Computed values

## ZnMgO₂ [No. 156], ε_biax = +2% in the (0001) plane
r2SCAN meta-GGA results
calculated bandgap energy: 2.28 eV
measured: Mg0.5Zn0.5O (alloy): band gap 4.5 eV (film, metastable solid solution)

## rutile SnO₂ [No. 136]
DFT (PBEsol) results
calculated bandgap energy: 0.88 eV
measured: band gap 3.6 eV (n-type)

## MoTiN₂ [No. 44]
DFT (PBEsol) results
calculated bandgap energy: 0.00 eV

## PtHfSi [No. 216]
DFT (PBEsol) results
calculated bandgap energy: 1.30 eV

## delafossite CuLaO₂
PBE0 results
calculated bandgap energy: 4.52 eV

## calcite CaCO₃, external pressure of 10 GPa
HSE06@PBE results
calculated bandgap energy: 7.34 eV

## GaAlN2 [R3m], -0.8% biaxial strain in the (0001) plane
r2SCAN meta-GGA results
calculated bandgap energy: 3.26 eV

## A15 Nb3Sn [Pm-3n]
rev-vdW-DF2 results
calculated bandgap energy: 0.00 eV
measured: band gap 0 eV (A15, a metal, no gap)

## wurtzite CdS [P63mc], at 2 GPa
HSE06 hybrid DFT results
calculated bandgap energy: 2.07 eV
measured: CdS (hexagonal, P63mc) at ambient pressure: band gap 2.42 eV

## MoTaN [No. 160]
DFT (PBEsol) results
calculated bandgap energy: 0.00 eV

## L11 CuNi
DFT (PBE) results
calculated bandgap energy: 0.00 eV

## cubic ZnS
HSE06 hybrid DFT results
calculated bandgap energy: 3.49 eV
measured: band gap 3.6 eV (sphalerite, at Γ)

## GaSrGeH [No. 156]
HSE06@PBE results
calculated bandgap energy: 0.92 eV

## GaBAs₂ [No. 115], ε_biax = +2% in the (001) plane
DFT (PBE) results
calculated bandgap energy: 0.54 eV

## InPd₂Lu [No. 225], lattice fixed to that of ScPd₂In
DFT-LDA results
calculated bandgap energy: 0.00 eV

## galena (PbS), ε_biax = -1.5% in the (111) plane
WC results
remark: doubtful: the gap is so narrow that the bands may be crossed or inverted
calculated bandgap energy: 0.08 eV
measured: unstrained PbS (NaCl type, Fm-3m): band gap 0.42 eV (300 K, direct)

## GaInP₂ [No. 156], +2.4% [0001] uniaxial strain
GW (G₀W₀@PBE) results
calculated bandgap energy: 1.26 eV
measured: unstrained GaInP2 (phase not stated): band gap 1.86 eV (lattice-matched to GaAs; varies with ordering)

## GaBNP [No. 156], ε_biax = +2.4% in the (0001) plane
GW (G₀W₀@PBE) results
calculated bandgap energy: 1.37 eV

## ZnSe, ε_biax = +1% in the (111) plane
GW (G₀W₀@PBE) results
calculated bandgap energy: 2.25 eV
measured: unstrained ZnSe (zincblende, F-43m): band gap 2.82 eV (0 K)

## NiTiGe half-Heusler, external pressure of 6 GPa
PBE0 results
remark: doubtful: the run may have ended in a false, metastable or unconverged electronic or spin state
calculated bandgap energy: 1.50 eV

## T2-Al₂MgC₂
DFT (PBE) results
calculated bandgap energy: 1.73 eV

## hexagonal close-packed Os, external pressure of 4.5 GPa
DFT (PBEsol) results
calculated bandgap energy: 0.00 eV
measured: Os (P63/mmc) at ambient pressure: band gap 0 eV (a metal, no gap)

## VHf₃N₄ [No. 221]
DFT (PBEsol) results
remark: not the ground state
calculated bandgap energy: 0.00 eV

## AlBP₂ [No. 156], -1.5% [11̄00] uniaxial strain
HSE06 hybrid DFT results
calculated bandgap energy: 0.80 eV

## B2AsSb [P-4m2]
GW (G₀W₀@PBE) results
calculated bandgap energy: 1.27 eV

## Ti₃ZrN₄ [No. 221]
DFT (PBE) results
calculated bandgap energy: 0.00 eV

## marcasite-type OsSb₂
GW (G₀W₀@LDA) results
remark: doubtful: the step to a band edge, which was taken from another method's bands, may not hold here
calculated bandgap energy: 0.80 eV
measured: optical gap 0.21 eV (at 298 K, by diffuse reflectance)

## Si₂GeSn [No. 42], -1.5% [010] uniaxial strain
r2SCAN meta-GGA results
calculated bandgap energy: 0.00 eV

## 4H hexagonal Ag, external pressure of 7.5 GPa
PBE+rVV10L results
calculated bandgap energy: 0.00 eV
measured: Ag (phase not stated) at ambient pressure: band gap 0 eV (a metal, no gap)

## InP, external pressure of 6 GPa
GW (G₀W₀@PBE) results
calculated bandgap energy: 1.68 eV
measured: InP (sphalerite, F-43m) at ambient pressure: band gap 1.35 eV (at Γ)

## ZnO, external pressure of 4 GPa
DFT-LDA results
calculated bandgap energy: 0.82 eV
measured: ZnO (P63mc) at ambient pressure: band gap 3.2 eV (bulk)

## Cs4I3Br [Im-3m]
HSE06@PBE results
calculated bandgap energy: 4.95 eV